DFT results

Q: What does DD-PBE0 give for a neutral interstitial copper atom (Cu_i) in trigonal AuAgF6 [P312] (24 atoms/cell) (remark: doubtful)?
A: The calculated widest gap near the Fermi level is 0.455 eV.

Task: estimate the TASK result for rhombohedral Na2SiTeO6 [R3].
Answer: calculated widest gap near the Fermi level 5.057 eV and calculated gap between filled and empty levels 5.057 eV

Task: estimate the r²SCANh result for aluminum substituting for boron (Al_B) in rhombohedral BaB2VO6 [R-3] (1 of 8 replaced) (remark: doubtful).
Answer: calculated widest gap near the Fermi level 1.757 eV

Q: What does hybrid DFT (HSE06) give for nickel substituting for silver (NiAg) (site 1 of 3) in tetragonal Ag6TaNbTe8 [P-4m2] (1 of 12 replaced) (remark: doubtful)?
A: The calculated widest gap near the Fermi level is 1.753 eV and the calculated gap between filled and empty levels is 1.753 eV.

Q: What does DFT-PBEsol give for P substituting for O (3-fold site) in GdNbO4 [C2/c] (1 in 16)?
A: The calculated widest gap near the Fermi level is 0.952 eV and the calculated gap between filled and empty levels is 0.283 eV.
In experiments on undoped GdNbO4 (monoclinic fergusonite, C2/c), the band gap is 4.93 eV (powder, UV-vis diffuse reflectance).

Task: estimate the OFR2 result for antimony substituting for germanium (SbGe) in tetragonal GeSi4 [I4_1/a] (1 of 8 replaced).
Answer: calculated widest gap near the Fermi level 0.658 eV and calculated gap between filled and empty levels 0.000 eV
Measurements on Si0.8Ge0.2 (alloy, amorphous) find an optical gap of 1.62 eV (film, hydrogenated (a-Si1-xGex:H), glow discharge).

Q: What does DSH give for Fe substituting for Al in monoclinic AlNbO4 [C2/m] (25% Fe)?
A: The calculated widest gap near the Fermi level is 6.216 eV, the calculated gap between filled and empty levels is 6.216 eV, the net spin moment of the cell is 5 μB and the largest spin moment on one atom is 4.432 μB.

Q: What does DFT (r2SCAN) give for Ti2Ni2AlBi [I-42d]?
A: The calculated widest gap near the Fermi level is 0.595 eV and the calculated gap between filled and empty levels is 0.595 eV.